Relaxed structures from a DFT study of interstitial Fe in HfO2 (Pca21)

They can include metastable forms and reference structures, such as a clean host or a free molecule. Learned potentials proposed many of the starting structures, and made any amorphous part.

A periodic cell (FeHf32O64, charge +2), relaxed in DD-RSH-CAM with forces of up to 0.16 eV/Å left:
97
Lattice="10.4923 0 0 5.2462 -10.0601 0 5.2462 0 -10.1175" pbc="T T T"
Hf 18.551 -6.255 -10.107
Hf 13.303 -6.223 -10.101
O 11.92 -5.182 -8.863
O 9.278 -4.876 -8.872
O 14.543 -4.845 -8.865
O 6.724 -0.164 -8.874
O 11.867 -0.227 -8.88
O 14.542 -9.877 -8.846
O 19.907 -9.885 -8.841
O 17.184 -5.252 -8.844
O 11.219 -7.783 -8.402
O 16.359 -7.841 -8.407
O 5.982 -2.898 -8.366
O 8.584 -2.226 -8.377
O 13.83 -2.187 -8.355
O 13.797 -7.183 -8.315
O 11.19 -2.87 -8.321
O 8.642 -7.353 -8.23
Hf 12.953 -8.871 -7.558
Hf 17.87 -8.892 -7.555
Hf 15.55 -6.171 -7.586
Hf 10.38 -6.054 -7.611
Hf 7.701 -3.871 -7.599
Hf 12.953 -3.838 -7.589
Hf 5.068 -1.304 -7.597
Hf 10.248 -1.223 -7.583
Fe 9.886 -8.666 -7.38
O 11.262 -9.851 -6.525
O 8.777 -9.923 -6.417
O 14.1 -10.003 -6.299
O 6.457 -5.176 -6.321
O 11.721 -5.188 -6.319
O 9.088 -4.876 -6.332
O 14.332 -4.83 -6.322
O 11.455 -0.103 -6.317
O 9.836 -7.299 -5.93
O 7.095 -2.75 -5.895
O 17.562 -7.834 -5.795
O 15.007 -7.228 -5.842
O 12.389 -2.82 -5.83
O 4.527 -2.177 -5.811
O 9.768 -2.246 -5.787
O 12.437 -7.849 -5.732
Hf 8.043 -6.216 -5.076
Hf 5.42 -3.851 -5.055
Hf 15.845 -8.838 -4.964
Hf 13.326 -6.2 -5.043
Hf 10.7 -3.863 -5.026
Hf 13.268 -1.193 -5.044
Hf 8.107 -1.302 -4.935
Hf 10.721 -8.768 -4.827
O 6.729 -0.148 -3.862
O 9.336 -9.924 -3.812
O 6.705 -5.232 -3.803
O 11.945 -5.222 -3.783
O 9.306 -4.877 -3.804
O 14.581 -4.862 -3.782
O 11.957 -0.167 -3.805
O 14.59 -9.943 -3.743
O 8.723 -7.298 -3.401
O 13.923 -7.262 -3.299
O 11.271 -2.864 -3.278
O 6.054 -2.832 -3.322
O 3.394 -2.217 -3.296
O 6.027 -7.876 -3.24
O 8.668 -2.241 -3.219
O 11.319 -7.852 -3.132
Hf 7.76 -8.893 -2.551
Hf 13.038 -8.904 -2.486
Hf 5.109 -6.212 -2.506
Hf 10.351 -6.176 -2.496
Hf 7.725 -3.899 -2.508
Hf 13 -3.869 -2.511
Hf 5.111 -1.215 -2.536
Hf 10.402 -1.222 -2.491
O 9.12 -9.894 -1.286
O 6.48 -5.206 -1.264
O 11.75 -5.247 -1.251
O 3.854 -4.888 -1.256
O 9.111 -4.869 -1.27
O 1.276 -0.2 -1.292
O 6.505 -0.208 -1.312
O 14.388 -9.906 -1.24
O 7.19 -7.88 -0.778
O 9.773 -7.227 -0.768
O 1.923 -2.856 -0.76
O 4.549 -2.196 -0.778
O 12.445 -7.941 -0.685
O 4.542 -7.242 -0.746
O 7.17 -2.852 -0.744
O 9.809 -2.196 -0.718
Hf 5.485 -8.917 -0.073
Hf 10.646 -8.921 -0.057
Hf 10.694 -3.881 -0.014
Hf 5.427 -3.84 -0.006
Hf 2.81 -1.176 -0.005
Hf 8.056 -1.196 -0.006

A periodic cell (FeHf32O64, charge +2, net moment 4 μB), relaxed in DD-RSH-CAM with forces of up to 0.10 eV/Å left:
97
Lattice="10.4923 0 0 5.2462 -10.0601 0 5.2462 0 -10.1175" pbc="T T T"
Hf 18.546 -6.251 -10.096
Hf 13.296 -6.231 -10.099
O 19.884 -9.903 -8.885
O 11.914 -5.177 -8.865
O 9.274 -4.84 -8.878
O 14.534 -4.844 -8.868
O 11.863 -0.23 -8.879
O 6.713 -0.143 -8.873
O 14.537 -9.876 -8.849
O 17.168 -5.239 -8.85
O 11.25 -7.762 -8.445
O 16.352 -7.843 -8.4
O 5.973 -2.889 -8.364
O 8.57 -2.208 -8.365
O 13.832 -2.195 -8.358
O 13.801 -7.183 -8.312
O 11.188 -2.87 -8.322
O 8.597 -7.271 -8.25
Hf 12.967 -8.877 -7.556
Hf 17.863 -8.893 -7.562
Hf 15.547 -6.166 -7.59
Hf 10.368 -6.023 -7.629
Hf 7.693 -3.867 -7.602
Hf 12.951 -3.839 -7.592
Hf 5.061 -1.309 -7.567
Hf 10.252 -1.222 -7.583
Fe 9.916 -8.656 -7.375
O 8.773 -9.999 -6.433
O 11.344 -9.939 -6.439
O 14.125 -9.989 -6.302
O 6.459 -5.184 -6.324
O 11.71 -5.189 -6.324
O 9.087 -4.874 -6.337
O 14.329 -4.836 -6.326
O 11.453 -0.092 -6.327
O 9.824 -7.296 -5.886
O 7.093 -2.762 -5.892
O 17.578 -7.843 -5.793
O 15.011 -7.224 -5.841
O 12.378 -2.823 -5.835
O 4.517 -2.209 -5.802
O 9.759 -2.239 -5.789
O 12.43 -7.846 -5.736
Hf 8.047 -6.218 -5.074
Hf 5.425 -3.867 -5.051
Hf 15.848 -8.838 -4.969
Hf 13.325 -6.196 -5.046
Hf 10.691 -3.861 -5.031
Hf 8.083 -1.28 -4.961
Hf 13.265 -1.218 -5.03
Hf 10.756 -8.762 -4.767
O 9.345 -9.932 -3.817
O 14.588 -9.94 -3.755
O 6.706 -5.233 -3.8
O 11.942 -5.223 -3.785
O 9.303 -4.872 -3.802
O 14.579 -4.866 -3.783
O 11.954 -0.172 -3.812
O 6.743 -0.143 -3.817
O 8.733 -7.304 -3.399
O 13.928 -7.264 -3.309
O 11.274 -2.864 -3.287
O 6.047 -2.835 -3.317
O 3.395 -2.222 -3.277
O 6.029 -7.879 -3.241
O 8.659 -2.238 -3.246
O 11.332 -7.843 -3.1
Hf 7.765 -8.9 -2.565
Hf 13.055 -8.897 -2.467
Hf 5.113 -6.211 -2.504
Hf 10.342 -6.164 -2.49
Hf 7.725 -3.892 -2.51
Hf 12.998 -3.875 -2.505
Hf 5.115 -1.218 -2.527
Hf 10.392 -1.226 -2.51
O 9.123 -9.89 -1.288
O 14.4 -9.91 -1.256
O 6.482 -5.209 -1.263
O 11.74 -5.239 -1.254
O 3.857 -4.886 -1.26
O 9.106 -4.872 -1.27
O 1.282 -0.214 -1.304
O 6.509 -0.207 -1.298
O 7.194 -7.886 -0.799
O 4.535 -7.248 -0.758
O 9.773 -7.222 -0.761
O 1.923 -2.858 -0.754
O 4.547 -2.187 -0.767
O 12.448 -7.941 -0.671
O 7.168 -2.851 -0.749
O 9.799 -2.205 -0.742
Hf 5.491 -8.923 -0.111
Hf 10.646 -8.92 -0.053
Hf 10.688 -3.877 -0.013
Hf 5.433 -3.835 -0.015
Hf 2.805 -1.174 -0.002
Hf 8.064 -1.188 -0.002

A periodic cell (FeHf32O64, charge -1, net moment 1 μB), relaxed in DD-RSH-CAM with forces of up to 0.21 eV/Å left:
97
Lattice="10.4923 0 0 5.2462 -10.0601 0 5.2462 0 -10.1175" pbc="T T T"
Hf 10.784 -8.897 -10.05
Hf 16.06 -8.913 -10.099
Hf 18.544 -6.214 -10.101
Hf 13.225 -6.07 -10.094
Hf 15.912 -3.865 -10.109
Hf 10.623 -3.822 -10.096
Hf 8.001 -1.147 -10.084
Fe 13.63 -8.483 -9.96
O 14.556 -9.929 -8.861
O 19.768 -9.876 -8.857
O 17.128 -5.243 -8.852
O 11.841 -5.214 -8.813
O 9.255 -4.846 -8.845
O 14.497 -4.819 -8.838
O 6.542 -0.378 -8.751
O 11.935 -0.209 -8.844
O 16.477 -7.904 -8.309
O 8.56 -7.196 -8.294
O 13.834 -7.204 -8.261
O 5.919 -2.93 -8.272
O 11.197 -2.859 -8.3
O 8.572 -2.213 -8.304
O 13.811 -2.189 -8.301
O 11.14 -7.91 -8.237
Hf 18.221 -8.904 -7.58
Hf 10.294 -6.201 -7.562
Hf 15.552 -6.222 -7.588
Hf 7.673 -3.874 -7.577
Hf 12.929 -3.862 -7.56
Hf 5.041 -1.214 -7.564
Hf 10.309 -1.199 -7.57
Hf 12.864 -8.927 -7.547
O 9.069 -9.912 -6.317
O 14.307 -9.916 -6.333
O 6.441 -5.239 -6.306
O 11.688 -5.222 -6.3
O 9.06 -4.866 -6.315
O 14.313 -4.864 -6.309
O 6.421 -0.201 -6.275
O 11.699 -0.205 -6.342
O 7.164 -7.916 -5.792
O 9.765 -7.22 -5.782
O 15.016 -7.227 -5.805
O 7.149 -2.877 -5.772
O 12.392 -2.872 -5.777
O 4.518 -2.219 -5.756
O 9.773 -2.199 -5.774
O 12.385 -7.884 -5.741
Hf 15.886 -8.907 -5.104
Hf 13.282 -1.207 -5.051
Hf 10.657 -8.882 -5.027
Hf 8.026 -6.229 -5.048
Hf 13.296 -6.224 -5.03
Hf 5.41 -3.889 -5.027
Hf 10.652 -3.876 -5.03
Hf 8.021 -1.189 -5.049
O 9.278 -9.913 -3.812
O 14.525 -9.895 -3.813
O 6.682 -5.222 -3.766
O 11.92 -5.22 -3.78
O 9.283 -4.875 -3.794
O 14.555 -4.889 -3.765
O 6.658 -0.192 -3.781
O 11.879 -0.216 -3.826
O 5.938 -7.892 -3.376
O 8.613 -7.251 -3.306
O 5.957 -2.848 -3.256
O 3.33 -2.198 -3.255
O 8.576 -2.184 -3.256
O 11.211 -7.904 -3.234
O 13.844 -7.222 -3.242
O 11.196 -2.872 -3.249
Hf 7.657 -8.901 -2.609
Hf 12.979 -8.913 -2.534
Hf 5.112 -6.264 -2.473
Hf 10.312 -6.227 -2.504
Hf 12.942 -3.868 -2.499
Hf 7.689 -3.843 -2.509
Hf 5.067 -1.179 -2.513
Hf 10.32 -1.177 -2.524
O 9.097 -9.85 -1.295
O 14.347 -9.901 -1.286
O 11.704 -5.23 -1.257
O 6.405 -5.118 -1.259
O 9.106 -4.817 -1.289
O 1.215 -0.196 -1.298
O 6.506 -0.225 -1.276
O 3.818 -4.862 -1.249
O 7.017 -7.686 -1.05
O 12.447 -7.883 -0.758
O 4.539 -7.216 -0.683
O 9.794 -7.194 -0.711
O 1.888 -2.862 -0.724
O 7.155 -2.846 -0.705
O 4.51 -2.162 -0.731
O 9.786 -2.183 -0.719
Hf 8.071 -1.171 0.001

A periodic cell (FeHf32O64), relaxed in DD-RSH-CAM:
97
Lattice="10.4923 0 0 5.2462 -10.0601 0 5.2462 0 -10.1175" pbc="T T T"
Hf 16.13 -8.877 -10.086
Hf 18.58 -6.188 -10.093
Hf 10.635 -3.79 -10.1
Hf 15.942 -3.84 -10.094
Hf 13.337 -1.163 -10.113
Hf 7.994 -1.104 -10.057
Hf 10.808 -8.886 -10.035
Fe 13.719 -8.524 -9.956
O 14.612 -9.874 -8.871
O 17.16 -5.229 -8.853
O 14.512 -4.846 -8.854
O 19.778 -9.864 -8.842
O 11.889 -5.181 -8.837
O 9.287 -4.831 -8.841
O 11.972 -0.173 -8.84
O 6.519 -0.43 -8.721
O 13.778 -7.256 -8.429
O 16.503 -7.874 -8.303
O 8.585 -7.184 -8.296
O 11.202 -2.837 -8.304
O 8.578 -2.176 -8.291
O 13.821 -2.191 -8.314
O 11.163 -7.907 -8.246
O 5.913 -2.95 -8.246
Hf 12.854 -8.966 -7.588
Hf 18.249 -8.887 -7.554
Hf 10.311 -6.196 -7.557
Hf 15.563 -6.211 -7.603
Hf 7.688 -3.856 -7.568
Hf 12.934 -3.844 -7.552
Hf 10.323 -1.179 -7.561
Hf 5.032 -1.218 -7.546
O 9.072 -9.908 -6.294
O 14.305 -9.905 -6.338
O 6.438 -5.239 -6.32
O 11.688 -5.203 -6.308
O 9.067 -4.857 -6.311
O 14.31 -4.875 -6.328
O 6.427 -0.194 -6.263
O 11.695 -0.18 -6.333
O 15.002 -7.228 -5.85
O 7.165 -7.9 -5.766
O 12.381 -7.87 -5.773
O 9.764 -7.216 -5.788
O 7.155 -2.874 -5.761
O 12.39 -2.854 -5.78
O 9.778 -2.182 -5.778
O 4.508 -2.217 -5.742
Hf 15.888 -8.886 -5.094
Hf 10.67 -8.872 -5.023
Hf 8.035 -6.208 -5.045
Hf 13.281 -6.217 -5.041
Hf 5.412 -3.882 -5.041
Hf 10.651 -3.856 -5.031
Hf 8.026 -1.18 -5.05
Hf 13.281 -1.197 -5.034
O 9.277 -9.885 -3.781
O 14.534 -9.876 -3.812
O 6.673 -5.2 -3.778
O 11.912 -5.21 -3.781
O 9.288 -4.853 -3.786
O 14.543 -4.86 -3.778
O 6.668 -0.174 -3.776
O 11.888 -0.189 -3.818
O 5.958 -7.866 -3.323
O 8.62 -7.216 -3.285
O 13.859 -7.213 -3.267
O 5.953 -2.829 -3.252
O 11.207 -2.849 -3.252
O 8.588 -2.161 -3.253
O 11.229 -7.88 -3.236
O 3.33 -2.17 -3.234
Hf 7.676 -8.878 -2.619
Hf 13 -8.903 -2.541
Hf 5.095 -6.218 -2.49
Hf 10.337 -6.211 -2.515
Hf 7.693 -3.817 -2.53
Hf 12.938 -3.848 -2.499
Hf 5.07 -1.171 -2.504
Hf 10.331 -1.16 -2.516
O 14.35 -9.89 -1.282
O 9.037 -9.79 -1.259
O 11.71 -5.214 -1.254
O 6.439 -5.125 -1.26
O 3.838 -4.831 -1.252
O 9.099 -4.804 -1.281
O 1.225 -0.153 -1.288
O 6.504 -0.194 -1.268
O 7.142 -7.683 -0.912
O 12.479 -7.862 -0.753
O 4.579 -7.2 -0.7
O 9.795 -7.216 -0.686
O 1.896 -2.833 -0.717
O 7.162 -2.833 -0.714
O 9.801 -2.171 -0.719
O 4.52 -2.122 -0.721
Hf 8.005 -6.015 -0.015

A periodic cell (FeHf32O64, net moment 2 μB), relaxed in DD-RSH-CAM:
97
Lattice="10.4923 0 0 5.2462 -10.0601 0 5.2462 0 -10.1175" pbc="T T T"
Hf 16.086 -8.889 -10.091
Hf 18.559 -6.19 -10.099
Hf 10.64 -3.807 -10.095
Hf 15.941 -3.837 -10.099
Hf 8.027 -1.159 -10.066
Hf 13.328 -1.168 -10.108
Hf 10.735 -8.881 -10.044
Fe 13.608 -8.53 -9.957
O 14.588 -9.926 -8.855
O 17.15 -5.229 -8.85
O 14.514 -4.824 -8.86
O 19.777 -9.869 -8.841
O 11.893 -5.185 -8.841
O 9.284 -4.843 -8.844
O 11.96 -0.177 -8.842
O 6.561 -0.382 -8.735
O 13.797 -7.209 -8.352
O 11.167 -7.904 -8.255
O 16.484 -7.885 -8.309
O 8.579 -7.192 -8.3
O 5.93 -2.926 -8.263
O 11.21 -2.843 -8.305
O 8.589 -2.209 -8.302
O 13.826 -2.185 -8.306
Hf 18.236 -8.889 -7.558
Hf 10.314 -6.196 -7.561
Hf 15.554 -6.214 -7.6
Hf 7.687 -3.867 -7.566
Hf 12.938 -3.844 -7.554
Hf 5.052 -1.207 -7.556
Hf 10.327 -1.193 -7.556
Hf 12.871 -8.938 -7.525
O 9.076 -9.904 -6.305
O 14.31 -9.908 -6.318
O 6.441 -5.239 -6.315
O 11.694 -5.206 -6.31
O 9.071 -4.858 -6.315
O 14.321 -4.862 -6.323
O 6.429 -0.188 -6.262
O 11.7 -0.186 -6.331
O 7.166 -7.9 -5.772
O 12.383 -7.87 -5.752
O 9.768 -7.214 -5.791
O 15.008 -7.227 -5.833
O 7.159 -2.871 -5.763
O 12.394 -2.855 -5.781
O 4.519 -2.208 -5.752
O 9.778 -2.188 -5.772
Hf 15.892 -8.891 -5.091
Hf 10.659 -8.869 -5.019
Hf 8.036 -6.207 -5.048
Hf 13.294 -6.208 -5.038
Hf 5.418 -3.876 -5.04
Hf 10.657 -3.86 -5.03
Hf 8.03 -1.186 -5.036
Hf 13.287 -1.195 -5.044
O 9.273 -9.884 -3.796
O 14.538 -9.877 -3.799
O 6.677 -5.205 -3.777
O 11.92 -5.208 -3.783
O 9.29 -4.853 -3.788
O 14.553 -4.866 -3.777
O 6.666 -0.174 -3.773
O 11.893 -0.192 -3.813
O 5.958 -7.873 -3.339
O 8.618 -7.218 -3.292
O 13.859 -7.211 -3.259
O 5.963 -2.829 -3.258
O 11.223 -7.881 -3.235
O 11.211 -2.85 -3.248
O 3.34 -2.176 -3.246
O 8.595 -2.157 -3.244
Hf 7.679 -8.876 -2.627
Hf 12.99 -8.895 -2.534
Hf 5.106 -6.23 -2.482
Hf 10.336 -6.209 -2.514
Hf 12.951 -3.853 -2.508
Hf 7.692 -3.814 -2.537
Hf 5.076 -1.16 -2.509
Hf 10.342 -1.159 -2.51
O 14.351 -9.884 -1.274
O 9.09 -9.831 -1.283
O 11.711 -5.21 -1.258
O 6.444 -5.117 -1.262
O 3.838 -4.839 -1.253
O 9.104 -4.782 -1.287
O 6.511 -0.201 -1.264
O 1.241 -0.137 -1.273
O 7.059 -7.653 -0.951
O 12.448 -7.863 -0.753
O 4.541 -7.203 -0.702
O 9.777 -7.183 -0.707
O 1.907 -2.844 -0.724
O 7.171 -2.837 -0.711
O 9.813 -2.157 -0.71
O 4.531 -2.149 -0.73
Hf 8.024 -5.994 -0.023

A periodic cell (FeHf32O64, charge +1, net moment 1 μB), relaxed in DD-RSH-CAM with forces of up to 0.14 eV/Å left:
97
Lattice="10.4923 0 0 5.2462 -10.0601 0 5.2462 0 -10.1175" pbc="T T T"
Hf 18.543 -6.231 -10.112
Hf 8.037 -1.178 -10.112
Hf 13.297 -1.19 -10.114
O 14.539 -9.88 -8.851
O 11.925 -5.172 -8.869
O 17.164 -5.225 -8.864
O 9.282 -4.819 -8.879
O 14.539 -4.848 -8.869
O 11.89 -0.21 -8.867
O 6.693 -0.14 -8.858
O 19.863 -9.893 -8.843
O 11.287 -7.747 -8.451
O 16.412 -7.864 -8.363
O 5.976 -2.877 -8.353
O 8.598 -7.216 -8.301
O 13.837 -7.204 -8.333
O 11.204 -2.862 -8.325
O 8.569 -2.179 -8.323
O 13.839 -2.186 -8.341
Hf 12.98 -8.877 -7.574
Hf 18 -8.89 -7.561
Hf 15.563 -6.186 -7.592
Hf 10.361 -6.057 -7.623
Hf 7.701 -3.864 -7.596
Hf 12.962 -3.843 -7.585
Hf 5.09 -1.275 -7.559
Hf 10.301 -1.203 -7.587
Fe 9.942 -8.622 -7.363
O 8.969 -9.949 -6.334
O 14.283 -9.902 -6.317
O 6.466 -5.212 -6.336
O 11.714 -5.192 -6.329
O 9.092 -4.857 -6.338
O 14.33 -4.858 -6.333
O 6.395 -0.165 -6.317
O 11.613 -0.167 -6.317
O 9.829 -7.259 -5.86
O 7.12 -7.875 -5.79
O 12.432 -7.887 -5.777
O 15.026 -7.217 -5.814
O 7.139 -2.845 -5.823
O 12.392 -2.842 -5.81
O 4.519 -2.225 -5.8
O 9.765 -2.197 -5.796
Hf 8.048 -6.219 -5.075
Hf 13.304 -6.216 -5.052
Hf 5.426 -3.88 -5.051
Hf 8.037 -1.198 -5.051
Hf 15.872 -8.882 -5.021
Hf 10.674 -3.846 -5.043
Hf 13.273 -1.203 -5.035
Hf 10.726 -8.887 -4.927
O 9.314 -9.919 -3.786
O 14.544 -9.907 -3.78
O 6.69 -5.23 -3.81
O 11.924 -5.218 -3.8
O 9.298 -4.871 -3.814
O 14.554 -4.872 -3.797
O 6.701 -0.183 -3.774
O 11.923 -0.186 -3.803
O 5.98 -7.897 -3.254
O 8.641 -7.255 -3.34
O 13.865 -7.234 -3.282
O 5.981 -2.868 -3.274
O 11.228 -2.863 -3.271
O 3.358 -2.204 -3.266
O 8.605 -2.207 -3.279
O 11.261 -7.875 -3.215
Hf 7.731 -8.897 -2.553
Hf 12.992 -8.891 -2.491
Hf 5.096 -6.218 -2.523
Hf 10.334 -6.199 -2.525
Hf 7.717 -3.871 -2.536
Hf 12.97 -3.874 -2.521
Hf 5.096 -1.207 -2.511
Hf 10.338 -1.205 -2.528
O 9.09 -9.89 -1.268
O 14.353 -9.898 -1.251
O 6.468 -5.213 -1.273
O 11.714 -5.226 -1.274
O 3.846 -4.869 -1.271
O 9.089 -4.867 -1.28
O 1.236 -0.204 -1.286
O 6.471 -0.19 -1.27
O 7.177 -7.884 -0.79
O 4.531 -7.233 -0.756
O 9.774 -7.22 -0.762
O 7.163 -2.842 -0.754
O 12.415 -7.902 -0.713
O 1.919 -2.862 -0.742
O 4.536 -2.179 -0.734
O 9.783 -2.198 -0.747
Hf 5.465 -8.901 -0.071
Hf 10.647 -8.904 -0.027
Hf 8.045 -6.22 0
Hf 10.676 -3.875 -0.02
Hf 5.433 -3.843 -0.022

A periodic cell (FeHf32O64, charge +1, net moment 3 μB), relaxed in DD-RSH-CAM with forces of up to 0.14 eV/Å left:
97
Lattice="10.4923 0 0 5.2462 -10.0601 0 5.2462 0 -10.1175" pbc="T T T"
Hf 13.288 -6.227 -10.11
Hf 18.549 -6.234 -10.106
Hf 8.033 -1.176 -10.111
Hf 13.297 -1.183 -10.115
O 14.538 -9.876 -8.85
O 19.827 -9.9 -8.857
O 11.926 -5.162 -8.87
O 17.171 -5.23 -8.857
O 14.542 -4.852 -8.867
O 9.278 -4.823 -8.88
O 11.884 -0.216 -8.866
O 6.681 -0.127 -8.862
O 11.34 -7.712 -8.494
O 16.435 -7.865 -8.362
O 5.972 -2.876 -8.357
O 13.827 -2.201 -8.351
O 8.645 -7.246 -8.302
O 13.863 -7.206 -8.335
O 11.194 -2.864 -8.321
O 8.563 -2.174 -8.325
Hf 12.992 -8.873 -7.58
Hf 18.03 -8.906 -7.567
Hf 15.575 -6.189 -7.593
Hf 10.353 -6.052 -7.625
Hf 7.695 -3.858 -7.597
Hf 12.959 -3.851 -7.583
Hf 5.056 -1.287 -7.553
Hf 10.298 -1.202 -7.586
Fe 10.08 -8.658 -7.36
O 8.938 -9.983 -6.351
O 14.262 -9.91 -6.313
O 6.47 -5.207 -6.327
O 11.712 -5.195 -6.328
O 9.089 -4.851 -6.34
O 14.33 -4.861 -6.332
O 11.6 -0.161 -6.322
O 6.333 -0.101 -6.338
O 7.129 -7.877 -5.8
O 12.415 -7.872 -5.787
O 9.817 -7.247 -5.831
O 15.024 -7.221 -5.818
O 7.123 -2.82 -5.837
O 12.383 -2.844 -5.813
O 4.509 -2.237 -5.798
O 9.763 -2.198 -5.79
Hf 8.055 -6.224 -5.074
Hf 13.301 -6.212 -5.054
Hf 15.875 -8.879 -5.028
Hf 5.424 -3.883 -5.048
Hf 10.67 -3.854 -5.044
Hf 8.041 -1.202 -5.04
Hf 13.262 -1.214 -5.03
Hf 10.712 -8.867 -4.877
O 9.308 -9.924 -3.784
O 14.547 -9.906 -3.782
O 6.69 -5.231 -3.804
O 11.921 -5.22 -3.797
O 9.29 -4.866 -3.808
O 14.552 -4.868 -3.795
O 6.704 -0.174 -3.778
O 11.919 -0.189 -3.805
O 5.983 -7.894 -3.263
O 8.647 -7.259 -3.333
O 13.867 -7.234 -3.288
O 5.983 -2.863 -3.278
O 11.231 -2.862 -3.277
O 3.356 -2.208 -3.259
O 8.605 -2.206 -3.281
O 11.269 -7.869 -3.186
Hf 7.73 -8.9 -2.556
Hf 13.003 -8.885 -2.488
Hf 5.097 -6.216 -2.526
Hf 10.33 -6.19 -2.517
Hf 7.712 -3.871 -2.53
Hf 12.967 -3.877 -2.516
Hf 5.093 -1.212 -2.505
Hf 10.34 -1.205 -2.532
O 9.09 -9.89 -1.267
O 14.359 -9.899 -1.261
O 6.465 -5.214 -1.27
O 11.714 -5.226 -1.267
O 3.843 -4.872 -1.269
O 9.082 -4.871 -1.277
O 1.236 -0.205 -1.289
O 6.477 -0.191 -1.271
O 7.177 -7.884 -0.806
O 4.53 -7.234 -0.768
O 9.777 -7.218 -0.752
O 7.155 -2.841 -0.755
O 9.778 -2.204 -0.757
O 12.426 -7.908 -0.703
O 1.917 -2.861 -0.74
O 4.533 -2.178 -0.732
Hf 5.463 -8.901 -0.085
Hf 10.654 -8.9 -0.022
Hf 10.671 -3.873 -0.015
Hf 5.433 -3.841 -0.02

A periodic cell (FeHf32O64, charge +4, net moment 4 μB), relaxed in HSE06 with forces of up to 0.14 eV/Å left:
97
Lattice="10.4923 0 0 5.2462 -10.0601 0 5.2462 0 -10.1175" pbc="T T T"
Hf 10.606 -8.869 -10.052
Hf 16.401 -8.785 -10.082
Hf 7.973 -1.384 -10.089
Hf 13.362 -1.221 -10.097
Fe 13.736 -8.703 -9.906
O 12.338 -9.851 -9.009
O 14.825 -9.77 -8.981
O 11.911 -5.163 -8.851
O 14.538 -4.889 -8.854
O 19.982 -9.975 -8.782
O 17.175 -5.136 -8.848
O 9.298 -4.781 -8.843
O 12.151 -0.073 -8.818
O 13.774 -7.378 -8.579
O 6.092 -2.667 -8.484
O 8.627 -7.217 -8.404
O 11.249 -2.79 -8.36
O 16.593 -7.791 -8.296
O 13.878 -2.252 -8.319
O 8.62 -2.123 -8.317
O 11.2 -7.836 -8.227
Hf 10.286 -6.188 -7.575
Hf 15.62 -6.178 -7.594
Hf 7.724 -3.826 -7.577
Hf 10.371 -1.179 -7.565
Hf 12.921 -3.844 -7.539
Hf 5.035 -1.288 -7.455
Hf 18.302 -8.803 -7.441
Hf 12.88 -8.705 -7.231
O 14.283 -9.939 -6.362
O 6.401 -0.122 -6.369
O 6.433 -5.227 -6.334
O 11.682 -5.233 -6.314
O 9.044 -4.852 -6.305
O 14.34 -4.865 -6.333
O 11.663 -0.155 -6.322
O 9.026 -9.946 -6.225
O 14.781 -7.36 -6.051
O 9.64 -7.298 -5.866
O 7.067 -2.825 -5.855
O 12.357 -2.876 -5.789
O 9.75 -2.207 -5.844
O 17.545 -7.854 -5.738
O 4.464 -2.232 -5.744
O 12.247 -7.829 -5.578
Hf 15.834 -8.891 -5.095
Hf 8.009 -1.216 -5.073
Hf 10.541 -8.909 -4.979
Hf 8.02 -6.199 -5.024
Hf 13.266 -6.142 -5.023
Hf 5.394 -3.886 -5.041
Hf 10.611 -3.868 -5.044
Hf 13.214 -1.238 -5.002
O 14.476 -9.881 -3.824
O 11.846 -5.257 -3.788
O 6.623 -5.209 -3.798
O 9.256 -4.879 -3.786
O 14.483 -4.843 -3.808
O 6.602 -0.231 -3.834
O 11.815 -0.211 -3.83
O 9.205 -9.898 -3.708
O 5.922 -7.878 -3.287
O 8.57 -7.234 -3.252
O 13.862 -7.216 -3.322
O 5.943 -2.86 -3.255
O 11.193 -2.854 -3.286
O 8.575 -2.191 -3.317
O 11.158 -7.954 -3.179
O 3.32 -2.182 -3.22
Hf 7.603 -8.926 -2.655
Hf 12.975 -8.92 -2.614
Hf 12.913 -3.885 -2.575
Hf 7.702 -3.838 -2.561
Hf 5.065 -6.196 -2.527
Hf 10.331 -6.247 -2.527
Hf 5.091 -1.21 -2.519
Hf 10.302 -1.17 -2.529
O 11.706 -5.256 -1.259
O 6.492 -5.2 -1.278
O 3.87 -4.79 -1.285
O 9.127 -4.824 -1.288
O 6.492 -0.194 -1.277
O 1.125 -0.134 -1.27
O 14.301 -9.857 -1.241
O 8.875 -9.818 -1.188
O 12.593 -7.78 -0.849
O 12.376 -2.923 -0.807
O 9.788 -2.2 -0.772
O 7.236 -7.83 -0.723
O 4.646 -7.143 -0.713
O 7.171 -2.856 -0.748
O 4.519 -2.115 -0.71
O 9.801 -7.305 -0.636
Hf 13.356 -6.099 0
Hf 8.011 -5.965 -0.032
Hf 10.675 -3.865 -0.024
Hf 5.431 -3.809 -0.013
